Within r2SCAN, Li7O2I3 (I4/mmm) (remark: without LO-TO splitting) is found to have a top zone-centre optical mode of 602 cm⁻¹.
Within PBEsol, tetragonal Ta-Cu compound TaCu₂ (I4/mmm, no. 139) is found to have a bulk modulus of 184 GPa.
tetragonal Sr-Mg-Zn-Ga compound SrMgZnGa₂ (I4̄m2, no. 119) (+1.5% biaxial strain in the (110) plane) was studied in rev-vdW-DF2, where its V/N equals 22.4 Å³/atom.
Within r2SCAN, cubic Sc-Cu-In compound ScCu₄In (F4̄3m, no. 216) (+1.6% uniaxial strain along [001]) (remark: without LO-TO splitting) is found to have a top zone-centre optical mode of 301 cm⁻¹.
WCu5 (P-62m) was studied in HSE06, where its average DOS within approximately ±0.2 eV of the Fermi level equals 0.309 states/eV per atom.
Experiment gives unstrained AgGaTe2 (I-42d) a volume of 29.51 Å³/atom (diffraction). tetragonal silver gallium ditelluride (I4̄2d, no. 122) (+1.5% biaxial strain in the (110) plane) was studied in PBEsol, where its V/N equals 30.3 Å³/atom.
Within rev-vdW-DF2, rhombohedral NaAgYInI₆ (R3, no. 146) (-1% biaxial strain in the (0001) plane) is found to have a computed min. direct gap of 2.452 eV.
Within WC, tetragonal Ba₃ZnN₂O (P4/mmm, no. 123) is found to have a computed min. direct gap of 0.387 eV.
Lu2BiSbO6 (R3) was studied in GAM, where its hole effective mass (harmonic mean over directions) equals 2.566 m_0.
monoclinic Ca-Au-Ga compound Ca₂AuGa₃ (Cm, no. 8) was studied in PBEsol, where its heat of formation equals -0.65 eV/atom.
orthorhombic titanium molybdenum nitride (TiMoN) (Pmn2₁, no. 31) was studied in PET-OMAD-S (machine-learned potential), where its bulk modulus equals 241 GPa.
tetragonal SrBe₂PAs (I4mm, no. 107) was studied in TM, where its V/N equals 17.2 Å³/atom.
GaAl6P4As3 (R3m) (+2% biaxial strain in the (11-20) plane) was studied in HSE06, where its computed min. direct gap equals 2.264 eV.
When unstrained Ga2S3 (Cc) is measured, the band gap is 3.2 eV. Within GW (G₀W₀@PBEsol), hexagonal Ga2S3 (P61) (+2% biaxial strain in the (0001) plane, other dimensions held) is found to have a computed energy band gap of 3.01 eV.
Within MS0, tetragonal Ga₄GeSb₂Te (I4̄2m, no. 121) is found to have a V/N of 27.7 Å³/atom.
cubic Sr₂AlAsO₆ (Fm3̄m, no. 225) (-1% uniaxial strain along [111]) was studied in r2SCAN, where its V/N equals 10.7 Å³/atom.
Within HSE06+D3, rhombohedral tin hydride (SnH) (R3̄m, no. 166) (remark: doubtful: it relaxed to a cell whose proportions differ from the given one's by over 8%) is found to have a V/N of 20.9 Å³/atom.
orthorhombic Ta₂NbAsSb₂ (Amm2, no. 38) was studied in HSE12s, where its V/N equals 19.6 Å³/atom.
monoclinic Ga₃AlP₃Sb (Cm, no. 8) was studied in HSE06, where its computed min. direct gap equals 1.420 eV.
Within HSE06+BSE, hexagonal lithium strontium antimonide (LiSrSb) (P6₃/mmc, no. 194) is found to have a median energy of optical transitions of 3.006 eV.
Within HSE06, rhombohedral potassium iron lead oxide (KFePb₂O₆) (R3, no. 146) (remark: not the ground state; doubtful: it relaxed to a cell whose proportions differ from the given one's by over 8%) is found to have a computed energy band gap of 1.73 eV.
When unstrained MgO (magnesia, Fm-3m) is measured, the band gap is 7.8 eV. h-BN-type magnesium monoxide (+0.75% biaxial strain in the (11-20) plane) was studied in HLE16, where its computed min. direct gap equals 5.204 eV.
Within r2SCAN, rhombohedral MgPO₃ (R3̄, no. 148) is found to have a hole effective mass (harmonic mean over directions) of 2.654 m_0.
orthorhombic magnesium cadmium zinc selenide (MgCd₂Zn₂Se₅) (Imm2, no. 44) was studied in r2SCAN, where its shear sound speed (polycrystalline) equals 2.003 km/s and its θD from elastic constants equals 226.7 K.